DFT results

Crystal & Space group & Case & Method & Calculated band gap [eV] & measured \\
\hline
GaAlN2 & Pmn21 & -2.4% uniaxial strain along [100] & HSE06@PBE & 3.97 & - \\
ScGa$_2$AlO$_6$ & R3 & lattice fixed to that of ScIn$_2$AlO$_6$ & HSE03 & 4.14 & - \\
Li$_3$Hg & Fm$\bar{3}$m & ε$_{biax}$ = +1.6% in the (110) plane, all other strains zero & PBEsol & 0.00 & - \\
cubic double perovskite Ba$_2$BiTaO$_6$ & - & under uniaxial strain of +1% in the [001] direction & HSE06@PBE & 3.86 & Ba2BiTaO6 (R-3): band gap 3.2 eV (film, 40 nm, optical absorption) \\
ordered InP$_{0.5}$Sb$_{0.5}$ & P$\bar{4}$m2 & [100]–[001] shear strain: +3.6% & PBE0 & 0.87 & - \\
NbSiC$_2$ & R3m & under uniaxial strain of -0.75% in the [1$\bar{1}$00] direction & PBE & 0.00 & - \\
ilmenite-type ZnSiO$_3$ & - & - & PBE+U & 4.32 & - \\
alpha-Al$_2$S$_3$ & - & biaxially strained by +2% in the (0001) plane & PBE & 3.12 & unstrained Al2S3 (α, P61): band gap 4.1 eV (300 K) \\